{"formula": "magnesium nickel phosphide (MgNi7P2)", "sg": "I4/mmm, No. 139", "xc": "r2SCAN meta-GGA", "mean Bader basin volume (Mg) [Å³]": 4.9, "mean Bader basin volume (Ni) [Å³]": 12.3, "mean Bader basin volume (P) [Å³]": 12.8}
{"formula": "lanthanum chromium rhenium oxide (LaCrReO6)", "sg": "P-31c, No. 163", "xc": "r2SCAN+U", "calculated band gap [eV]": 0.33}
{"formula": "C18H20CuN2O4", "sg": "P-1, No. 2", "xc": "r2SCAN+rVV10", "hole mass (at 5° from a) [m_e]": 1.1, "hole mass (at 9° from b) [m_e]": 20}
{"formula": "Y3PtGe3", "sg": "C2/m", "xc": "r2SCAN meta-GGA", "elastic constant (C11) [GPa]": 187, "elastic constant (C12) [GPa]": 61.4, "elastic constant (C13) [GPa]": 41.0, "elastic constant (C22) [GPa]": 179, "elastic constant (C23) [GPa]": 70.5, "elastic constant (C33) [GPa]": 168}
{"formula": "barium scandium molybdenum oxide (Ba3ScMo2O9)", "sg": "Cm, No. 8", "xc": "r2SCAN+U", "largest spin moment within a sphere [μB]": 1.02}
{"formula": "Cd5V3O(PO4)6", "sg": "C2/c, No. 15", "xc": "r2SCAN+U", "effective density of valence states at 300 K [per cm³]": 9.1e+20, "distance to the next valence band of its spin [eV]": 0.00, "distance to the valence top of the other spin [eV]": 0.71}
{"formula": "rubidium potassium copper fluoride (RbKCuF4)", "sg": "Cmcm, No. 63", "xc": "r2SCAN+U", "volume [Å³/atom]": 16.1}
{"formula": "iron rhodium oxide (FeRh2O6)", "sg": "P-31m, No. 162", "xc": "HSE06 hybrid DFT", "calculated band gap [eV]": 0.00}
{"formula": "C16H13ClO3S", "sg": "P-1, No. 2", "xc": "r2SCAN+rVV10", "electron density of states mass [m_e]": 9.6, "effective density of conduction states at 300 K [per cm³]": 7.5e+20, "distance to the next conduction band [eV]": 0.04, "hole mass [m_e]": 5.8, "hole density of states mass [m_e]": 8.7, "effective density of valence states at 300 K [per cm³]": 6.4e+20}
{"formula": "Ti6IrAl", "sg": "Amm2", "xc": "r2SCAN meta-GGA", "mean Bader basin volume (Ti) [Å³]": 13.4, "mean Bader basin volume (Ir) [Å³]": 29.2, "mean Bader basin volume (Al) [Å³]": 20.6}
{"formula": "C7H14O6P2", "sg": "C2/c", "xc": "r2SCAN+rVV10", "electrons per atom (filled shells, O 2p)": 4.8, "band centre from the valence band top (filled shells, O 2p) [eV]": -2.71}
{"formula": "Ba2Cu2HfS5", "sg": "C2/m", "xc": "r2SCAN meta-GGA", "elastic constant (C44) [GPa]": 29.6, "elastic constant (C55) [GPa]": 35.8, "elastic constant (C66) [GPa]": 42.4, "elastic constant (C15) [GPa]": 2.4, "elastic constant (C25) [GPa]": 1.5, "elastic constant (C35) [GPa]": -2.8}
{"formula": "Rh-Ir compound RhIr4", "sg": "R-3m, No. 166", "xc": "r2SCAN meta-GGA", "volume [Å³/atom]": 14.1}
{"formula": "thallium cobalt titanium sulfide (TlCoTiS3)", "sg": "P21/m, No. 11", "xc": "r2SCAN meta-GGA", "field gradient Vzz (Ti) [×10²¹ V/m²]": -1.96, "field gradient's asymmetry (Ti)": 0.16, "quadrupole coupling size (Ti) [MHz]": 11.7, "highest NQR line (Ti) [MHz]": 2.50}
{"formula": "Ag2I2Cl5", "sg": "C2/m", "xc": "r2SCAN+rVV10", "formation energy [eV/atom]": -0.38}
{"formula": "MgSb2Se4", "sg": "Cmc21, No. 36", "xc": "r2SCAN+rVV10", "mean electron effective mass [m_e]": 0.35}
{"formula": "C18H14O4S3", "sg": "P21, No. 4", "xc": "r2SCAN+rVV10 shifted to the HSE06 gap", "refractive index at 589 nm (at 40° from c)": 1.87, "refractive index at 589 nm (along b)": 1.87, "refractive index at 589 nm (at 18° from a)": 1.97}
{"formula": "bismuth iron protactinium oxide (BiFe2PaO8)", "sg": "I-4m2, No. 119", "xc": "r2SCAN+U", "volume [Å³/atom]": 13.2}
{"formula": "Mg3Pd2In2", "sg": "R-3m", "xc": "r2SCAN meta-GGA", "remark": "metallic, and in good metals electrons carry most of the heat", "bulk over shear modulus": 2.75, "longitudinal sound speed [km/s]": 4.21, "transverse sound speed [km/s]": 2.08, "mean sound speed [km/s]": 2.34, "Debye temperature [K]": 260, "minimum lattice thermal conductivity [W/(m K)]": 0.65}
{"formula": "barium manganese oxide (Ba4Mn3O10)", "sg": "Cmce, No. 64", "xc": "r2SCAN+U", "mean Bader charge (Ba) [e]": 1.60, "mean Bader charge (Mn) [e]": 1.95, "mean Bader charge (O) [e]": -1.22}
{"formula": "AlB2-type TbB2", "xc": "r2SCAN meta-GGA", "formation energy [eV/atom]": -0.61}
{"formula": "calcium indium bismuth nitride (Ca3InBi2N)", "sg": "Immm, No. 71", "xc": "r2SCAN+rVV10", "resistivity times mean free path along worst axis [×10⁻¹⁶ Ω m²]": 157}
{"formula": "Na5TbMo4O16", "sg": "I41/a", "xc": "r2SCAN meta-GGA", "volume [Å³/atom]": 14.2, "lab value": "volume 14.33 Å³/atom (diffraction)"}
{"formula": "Rh-Fe-Ga compound Rh2FeGa", "sg": "Fm-3m, No. 225", "xc": "r2SCAN meta-GGA", "magnetisation [T]": 0.97, "spin polarisation at Fermi level [%]": -76}
{"formula": "Sc-Zr-Au-Zn compound ScZrAuZn", "sg": "Pmm2, No. 25", "xc": "r2SCAN meta-GGA", "mean Bader basin volume (Sc) [Å³]": 11.3, "mean Bader basin volume (Zr) [Å³]": 16.6, "mean Bader basin volume (Au) [Å³]": 26.7, "mean Bader basin volume (Zn) [Å³]": 21.4}
{"formula": "Sc-Ga-Al compound ScGa2Al", "sg": "P4/mmm, No. 123", "xc": "r2SCAN meta-GGA", "electrons per atom (filled shells, Al 3p)": 2.0, "band centre from the Fermi level (filled shells, Al 3p) [eV]": -4.10}
{"formula": "lithium strontium copper arsenide (LiSr2CuAs2)", "sg": "P-6m2, No. 187", "xc": "r2SCAN meta-GGA", "mean electron effective mass [m_e]": 0.58}
{"formula": "La-Y compound LaY2", "sg": "P-3m1, No. 164", "xc": "r2SCAN meta-GGA", "volume [Å³/atom]": 34.9}
{"formula": "lithium rhodium oxide (Li2RhO3)", "sg": "Fddd, No. 70", "xc": "HSE06 hybrid DFT", "calculated band gap [eV]": 1.23}
{"formula": "silver phosphide (AgP2)", "sg": "C2/m, No. 12", "xc": "r2SCAN meta-GGA", "electrons per atom (filled shells, Ag 4d)": 9.8, "band centre from the Fermi level (filled shells, Ag 4d) [eV]": -4.73, "electrons per atom (filled shells, P 3p)": 3.5, "band centre from the Fermi level (filled shells, P 3p) [eV]": -4.57}
{"formula": "Rh-Pd-Ga compound RhPdGa2", "sg": "P4/mmm, No. 123", "xc": "r2SCAN meta-GGA", "mean Bader charge (Rh) [e]": -0.60, "mean Bader charge (Pd) [e]": -0.57, "mean Bader charge (Ga) [e]": 0.59}
{"formula": "Zr-Rh compound ZrRh", "sg": "Cmcm, No. 63", "xc": "r2SCAN meta-GGA", "elastic constant (C11) [GPa]": 231, "elastic constant (C12) [GPa]": 122, "elastic constant (C13) [GPa]": 160, "elastic constant (C22) [GPa]": 238, "elastic constant (C23) [GPa]": 149, "elastic constant (C33) [GPa]": 233}